Crystal	Space group	Case	Method	Remark	Result	experiment
RbNb2O5	Cmmm	-	PBEsol	-	DOS near EF (about ±0.4 eV) 0.201 states/eV per atom	-
CdCuO2	P3m1	-	PBEsol	-	DOS near EF (about ±0.4 eV) 0.433 states/eV per atom; spin polarization ratio near the Fermi energy -2.33 %; highest spin moment of any atom 0.524 μB	-
Ti2NbVO8	Pmmm	+2% biaxial strain in the (100) plane	PBE	-	DOS near EF (about ±0.4 eV) 0.392 states/eV per atom; spin polarization ratio near the Fermi energy 61.75 %; highest spin moment of any atom 1.260 μB	-
ScMn6Ge6	P6/mmm	+3% uniaxial strain along [1-100], other dimensions held	PBE	-	DOS near EF (about ±0.4 eV) 0.534 states/eV per atom; spin polarization ratio near the Fermi energy 1.72 %; highest spin moment of any atom 2.092 μB; total energy per atom referenced to zero strain 10.23 meV per atom; σ (uniaxial, tension positive) 7.431 GPa	unstrained ScMn6Ge6 (P6/mmm): ordered moment 1.94 μB (for Mn, 300 K, neutron powder diffraction)
Na2FeCdAs2	P-4m2	no spin	r²SCAN	-	DOS near EF (about ±0.4 eV) 0.983 states/eV per atom	-
Hf2Zr3NbN6	P3m1	-	LDA	-	DOS near EF (about ±0.4 eV) 0.295 states/eV per atom	-
HfNbN2	P4/mmm	-	PBEsol	-	DOS near EF (about ±0.4 eV) 0.393 states/eV per atom	-
Ni	I4/mmm	-	PBEsol	doubtful	DOS near EF (about ±0.4 eV) 2.112 states/eV per atom	-
WMo2VTe8	Pm	+2.4% biaxial strain in the (001) plane, other dimensions held	r2SCAN+rVV10	-	DOS near EF (about ±0.4 eV) 0.397 states/eV per atom; total energy per atom referenced to zero strain 14.37 meV per atom; mean in-plane stress (negative in compression) 3.704 GPa	-
ordered W0.5Mo0.5Se0.75Te1.25	Pm	+1.5% biaxial strain in the (001) plane, other dimensions held	r2SCAN+rVV10	-	DOS near EF (about ±0.4 eV) 0.266 states/eV per atom	-
HfNb2Mo3N6	P3m1	-1.5% uniaxial strain along [1-100]	r²SCAN	-	DOS near EF (about ±0.4 eV) 0.373 states/eV per atom; total energy per atom referenced to zero strain 2.882 meV per atom; σ (uniaxial, tension positive) -6.163 GPa	-
MnPd2Sb	P4/mmm	spins ferromagnetic	rSCAN	-	DOS near EF (about ±0.4 eV) 0.474 states/eV per atom; spin polarization ratio near the Fermi energy -7.90 %; highest spin moment of any atom 4.208 μB	MnPd2Sb (Fm-3m): ordered moment 4.4 μB (for Mn, magnetic and neutron diffraction study)
Fe2CoNi	P4/mmm	-	r²SCAN	-	DOS near EF (about ±0.4 eV) 0.715 states/eV per atom; spin polarization ratio near the Fermi energy -64.66 %; highest spin moment of any atom 3.194 μB	-
Hf3Zr2TiN6	Cm	+1% uniaxial strain along [100]	PBE	-	DOS near EF (about ±0.4 eV) 0.353 states/eV per atom; total energy per atom referenced to zero strain 1.439 meV per atom; σ (uniaxial, tension positive) 4.304 GPa	-
Hf4CN2	Cmme	at 2.5 GPa	PBEsol	-	DOS near EF (about ±0.4 eV) 0.464 states/eV per atom	-
WRuO4	P-421m	+3% biaxial strain in the (001) plane	PBE	-	DOS near EF (about ±0.4 eV) 0.356 states/eV per atom	-